First-principles data

According to DFT (r2SCAN), IrCuGaAl intermetallic (space group Cmme) has a length of lattice vector a of 5.034 angstrom, a b-axis length of 8.126 angstrom, a lattice parameter c of 5.237 angstrom, a D_calc of 10.93 g cm⁻³ and an avg. NN distance rNN of 2.526 angstrom.

At the DFT (r2SCAN) level, Ba3S2Te (space group P-3m1) shows a length of lattice vector a of 4.678 angstrom, a lattice parameter c of 11.53 angstrom, a D_calc of 4.587 g cm⁻³ and an avg. NN distance rNN of 3.282 angstrom.

According to DFT (r2SCAN), Ga2Al2N3P (space group Cmm2) (+1.5% biaxial strain in the (001) plane) has a length of lattice vector a of 6.711 angstrom, a b-axis length of 6.805 angstrom, a lattice parameter c of 4.608 angstrom, a D_calc of 4.204 g cm⁻³, an avg. NN distance rNN of 2.003 angstrom and a shortest P–X distance (X in the first shell) of 2.204 angstrom.

At the DFT (r2SCAN) level, ordered Ta1.5Nb0.5WRu (space group Pmm2) shows a length of lattice vector a of 3.190 angstrom, a b-axis length of 6.382 angstrom, a lattice parameter c of 6.397 angstrom, a D_calc of 15.37 g cm⁻³ and an avg. NN distance rNN of 2.760 angstrom.

At the DFT (r2SCAN) level, GeSiC2 (space group P-4m2) (at 2.5 GPa) shows a length of lattice vector a of 3.144 angstrom, a lattice parameter c of 4.439 angstrom, a D_calc of 4.719 g cm⁻³, an avg. NN distance rNN of 1.907 angstrom, a shortest Ge–X distance (X in the first shell) of 1.961 angstrom and a first-shell Ge bond distance (max.) of 1.961 angstrom.

According to DFT (r2SCAN), InGa4BP6 (space group P3m1) has a length of lattice vector a of 3.809 angstrom, a lattice parameter c of 18.82 angstrom, a D_calc of 4.145 g cm⁻³ and an avg. NN distance rNN of 2.281 angstrom.

According to hybrid DFT (HSE06), Cd2ZnSe2Te (space group Imm2) has a length of lattice vector a of 4.317 angstrom, a b-axis length of 4.352 angstrom, a lattice parameter c of 18.49 angstrom, a D_calc of 5.504 g cm⁻³, an avg. NN distance rNN of 2.615 angstrom and an average bond length from Se to its 4 closest atoms of 2.629 angstrom.

At the DFT (r2SCAN) level, zirconium selenide (Zr2Se) (space group P6_3/mmc) (+1.5% biaxial strain in the (11-20) plane) shows a length of lattice vector a of 3.538 angstrom, a lattice parameter c of 12.52 angstrom, a D_calc of 6.489 g cm⁻³, an avg. NN distance rNN of 2.794 angstrom, a shortest Zr–X distance (X in the first shell) of 2.794 angstrom and a first-shell Zr bond distance (max.) of 2.805 angstrom.

According to DFT (r2SCAN), zinc blende Si0.5Ge0.5 (at 3 GPa) has a length of lattice vector a of 5.483 angstrom, a D_calc of 4.058 g cm⁻³, an avg. NN distance rNN of 2.374 angstrom, a shortest Ge–X distance (X in the first shell) of 2.374 angstrom, a first-shell Ge bond distance (max.) of 2.374 angstrom and a ΔV/V of -3.230 %.

At the DFT (r2SCAN) level, K2CdGeSe4 (space group I-42m) shows a length of lattice vector a of 8.056 angstrom, a lattice parameter c of 6.848 angstrom, a D_calc of 4.327 g cm⁻³ and an avg. NN distance rNN of 2.667 angstrom.

According to DFT (r2SCAN), B31 nickel monosilicide (-1% uniaxial strain along [100]) has a length of lattice vector a of 5.084 angstrom, a b-axis length of 3.353 angstrom, a lattice parameter c of 5.566 angstrom, a D_calc of 6.074 g cm⁻³, an avg. NN distance rNN of 2.261 angstrom and a shortest Ni–X distance (X in the first shell) of 2.261 angstrom. As measured, NiSi (orthorhombic Pnma) has a = 5.186, b = 3.331 Å (Pnma setting, powder XRD, on the paper's own axes). As measured, unstrained NiSi (B31 (MnP type), Pnma) has a density of 5.86 g/cm³.

According to hybrid DFT (HSE06), ordered Mg0.2Cd0.4Zn0.4S (space group Imm2) (+0.5% biaxial strain in the (001) plane) has a length of lattice vector a of 4.005 angstrom, a b-axis length of 4.006 angstrom, a lattice parameter c of 28.29 angstrom, a D_calc of 3.953 g cm⁻³, an avg. NN distance rNN of 2.437 angstrom and a shortest Cd–X distance (X in the first shell) of 2.530 angstrom.

At the DFT (r2SCAN) level, MgYSn2 intermetallic (space group P4/mmm) shows a length of lattice vector a of 4.754 angstrom, a lattice parameter c of 4.363 angstrom, a D_calc of 5.904 g cm⁻³ and an avg. NN distance rNN of 3.226 angstrom.

At the DFT (r2SCAN) level, B2 TiRe shows a length of lattice vector a of 3.105 angstrom, a D_calc of 12.98 g cm⁻³ and an avg. NN distance rNN of 2.689 angstrom. Experiment gives it a = 3.104 Å (diffraction).

According to DFT (r2SCAN), BaInSb (space group P3m1) has a length of lattice vector a of 4.785 angstrom, a lattice parameter c of 5.534 angstrom, a D_calc of 5.658 g cm⁻³ and an avg. NN distance rNN of 3.175 angstrom.

At the DFT (r2SCAN) level, PtCuPS2 (space group Cmc2_1) shows a length of lattice vector a of 3.684 angstrom, a b-axis length of 15.70 angstrom, a lattice parameter c of 5.735 angstrom, a D_calc of 7.081 g cm⁻³, an avg. NN distance rNN of 2.217 angstrom and an average bond length from P to its 4 closest atoms of 2.312 angstrom.

According to DFT (r2SCAN), 2H-YCuO2 (space group P6_3/mmc) (at 10 GPa) has a length of lattice vector a of 3.426 angstrom, a lattice parameter c of 11.25 angstrom, a D_calc of 5.353 g cm⁻³, an avg. NN distance rNN of 1.897 angstrom, a shortest O–X distance (X in the first shell) of 1.787 angstrom and a first-shell O bond distance (max.) of 1.787 angstrom. In the lab, YCuO2 (P63/mmc) at ambient pressure shows a = 3.522, c = 11.42 Å (powder).

At the r²SCAN+D3(BJ) level, Au3SF2 (space group Immm) (+2.4% uniaxial strain along [100]) shows a length of lattice vector a of 3.620 angstrom, a b-axis length of 4.674 angstrom, a lattice parameter c of 11.85 angstrom, a D_calc of 10.95 g cm⁻³, an avg. NN distance rNN of 2.272 angstrom and a shortest S–X distance (X in the first shell) of 2.337 angstrom.

According to DFT (r2SCAN), HgBe3S3Se (space group R3m) has a length of lattice vector a of 3.642 angstrom, a lattice parameter c of 36.80 angstrom, a D_calc of 4.747 g cm⁻³, an avg. NN distance rNN of 2.147 angstrom, a shortest S–X distance (X in the first shell) of 2.059 angstrom and a first-shell S bond distance (max.) of 2.210 angstrom.

At the DFT (r2SCAN) level, Hf3RuZn2 intermetallic (space group P4/mmm) shows a length of lattice vector a of 3.251 angstrom, a lattice parameter c of 9.865 angstrom, a D_calc of 12.22 g cm⁻³ and an avg. NN distance rNN of 2.815 angstrom.

At the DFT (r2SCAN) level, InGa3AlSb5 (space group Imm2) shows a length of lattice vector a of 4.403 angstrom, a b-axis length of 4.404 angstrom, a lattice parameter c of 31.14 angstrom, a D_calc of 5.279 g cm⁻³ and an avg. NN distance rNN of 2.683 angstrom.

At the DFT (r2SCAN) level, barium calcium beryllium antimonide (BaCaBeSb2) (space group Cmc2_1) (at 2 GPa) shows a length of lattice vector a of 4.508 angstrom, a b-axis length of 17.75 angstrom, a lattice parameter c of 7.198 angstrom, a D_calc of 4.957 g cm⁻³, an avg. NN distance rNN of 2.877 angstrom and a shortest Be–X distance (X in the first shell) of 2.634 angstrom.

At the r²SCAN+D3(BJ) level, InGa5Se5S (space group Cm) (at 2 GPa) shows a length of lattice vector a of 15.68 angstrom, a b-axis length of 3.732 angstrom, a lattice parameter c of 11.61 angstrom, a D_calc of 5.257 g cm⁻³, an avg. NN distance rNN of 2.415 angstrom and a shortest Se–X distance (X in the first shell) of 2.432 angstrom.

According to hybrid DFT (HSE06), cristobalite-type aluminum phosphate (space group I-4) has a length of lattice vector a of 5.088 angstrom, a lattice parameter c of 7.406 angstrom, a D_calc of 2.113 g cm⁻³, an avg. NN distance rNN of 1.555 angstrom, a shortest P–X distance (X in the first shell) of 1.519 angstrom and a first-shell P bond distance (max.) of 1.519 angstrom. Experiment gives AlPO4 (berlinite, P3121) a density of 2.64 g/cm³.